Simulation summary

According to PBEsol, ordered Cd0.5Hg0.5Se0.25S0.25Te0.5 (space group Pmm2) has a mean atomic volume of 30.5 Å³ per atom.
According to PET-MAD-S 1.6 (machine-learned potential), ZnGeN2 (space group R3m) (at p = 15 GPa) has a mean atomic volume of 10.7 Å³ per atom. Experimentally, ZnGeN2 (Pna21) at ambient pressure has a volume of 11.40 Å³/atom (diffraction).
At the GFN1-xTB (tight binding) level, 2H-GaP shows a mean atomic volume of 22.5 Å³ per atom. When GaP (F-43m) is measured, the volume is 20.24 Å³/atom (diffraction).
According to SevenNet-0 (machine-learned potential), ordered In0.375Ga0.25Al0.375N (space group P3m1) (uniaxial strain ε = +2.4% along [11-20]) has a mean atomic volume of 13.0 Å³ per atom.
According to MACE-MPA-0 (machine-learned potential), ordered AlAs0.5Sb0.5 (space group P3m1) has a mean atomic volume of 26.4 Å³ per atom.
According to PBEsol, ordered Sn0.2Si0.8C (space group I-4m2) has a mean atomic volume of 11.4 Å³ per atom.
According to PBEsol, ordered Zn0.5Cd0.5O (space group P4/mmm) has a mean atomic volume of 11.5 Å³ per atom.
At the MACE-MPA-0 (machine-learned potential) level, CuAlC2O6 (space group R-3) (+0.75% biaxial strain in the (0001) plane) shows a mean atomic volume of 9.8 Å³ per atom.
According to SevenNet-0 (machine-learned potential), LaDyAl2O6 (space group R32) has a mean atomic volume of 10.8 Å³ per atom.
At the PBEsol level, BaCdW2O8 (space group I-4) shows a mean atomic volume of 14.5 Å³ per atom.
At the vdW-DF level, Mo2Pt (space group R32) shows a mean atomic volume of 16.1 Å³ per atom.
According to PBE, B2 RuAl (space group Pm-3m) (-1% uniaxial strain along [111]) has a mean atomic volume of 13.5 Å³ per atom. Experiment gives unstrained RuAl (Pm-3m) a volume of 13.39 Å³/atom (diffraction).
According to PBE, AgCu2Al (space group R-3m) (at p = 4 GPa) has a mean atomic volume of 13.7 Å³ per atom.
At the PET-OMat-S (machine-learned potential) level, ordered Ga1.5Al1.5BiN2 (space group Cm) shows a mean atomic volume of 16.2 Å³ per atom.
At the r2SCAN level, AlFeO3 (space group R3c) (remark: not the ground state) shows a mean atomic volume of 9.3 Å³ per atom. In the lab, AlFeO3 (Pna21) shows a volume of 9.85 Å³/atom (298 K, diffraction).
According to Stillinger-Weber (force field), ZnS (space group P63mc) (biaxial ε∥ = +1.5%, (0001) plane) has a mean atomic volume of 20.0 Å³ per atom. Experimentally, unstrained ZnS (4-layer polytype, P63mc) has a volume of 19.81 Å³/atom (diffraction).
According to PBE, VN (space group P63/mmc) (biaxial ε∥ = -1%, (0001) plane) has a mean atomic volume of 8.4 Å³ per atom. In experiments on unstrained VN (Fm-3m), the volume is 8.77 Å³/atom (diffraction).
At the PET-OMat-S (machine-learned potential) level, L21 MnFe2Al (remark: not the ground state) shows a mean atomic volume of 11.5 Å³ per atom.
At the PBEsol level, ordered FeSn0.5Si0.5 (space group P-6m2) (at p = 3 GPa) shows a mean atomic volume of 14.4 Å³ per atom.
At the Stillinger-Weber (force field) level, Cd6S5Se (space group Cm) (+3% biaxial strain in the (001) plane) shows a mean atomic volume of 26.3 Å³ per atom.
At the PBEsol level, Ti4In2CO (space group P-3m1) (biaxial ε∥ = -0.5%, (0001) plane) shows a mean atomic volume of 14.3 Å³ per atom.
According to LDA, MnNiP2S6 (space group C2) has a mean atomic volume of 17.2 Å³ per atom.
According to PBE, Tm2Co2Sn (space group Pbam) has a mean atomic volume of 19.2 Å³ per atom.
At the LDA level, SnSi4C3Ge2 (space group P3m1) shows a mean atomic volume of 14.2 Å³ per atom.
At the PBEsol level, MnP-type NiSi (biaxial ε∥ = +1%, (001) plane) shows a mean atomic volume of 11.9 Å³ per atom. Experimentally, unstrained NiSi (Pnma) has a volume of 12.09 Å³/atom (diffraction).
According to PBE+D3(BJ), Sn2TiSe3Te3 (space group P3m1) has a mean atomic volume of 26.1 Å³ per atom.
At the MEAM (force field) level, MnFe2Co (space group Cmmm) (+1.5% biaxial strain in the (100) plane) shows a mean atomic volume of 11.8 Å³ per atom.
At the PET-OMAD-S+D3(BJ) (machine-learned potential) level, cubic perovskite SrSnO3 shows a mean atomic volume of 13.1 Å³ per atom. In experiments on SrSnO3 (Pnma), the volume is 13.07 Å³/atom (diffraction).
At the SevenNet-0 (machine-learned potential) level, Si2GeO6 (space group C222) shows a mean atomic volume of 14.9 Å³ per atom.
According to PBEsol, NiAl2 (space group P-3m1) (+1.5% biaxial strain in the (0001) plane) has a mean atomic volume of 13.8 Å³ per atom.
According to MACE-MPA-0 (machine-learned potential), SrO2 (space group I41/amd) has a mean atomic volume of 20.0 Å³ per atom. Experiment gives SrO2 (I4/mmm) a volume of 13.76 Å³/atom (diffraction).
At the SevenNet-0 (machine-learned potential) level, K2MgH4 (space group I4/mmm) (+1.2% biaxial strain in the (001) plane) shows a mean atomic volume of 16.1 Å³ per atom. Experiment gives unstrained K2MgH4 (I4/mmm) a volume of 15.82 Å³/atom (diffraction).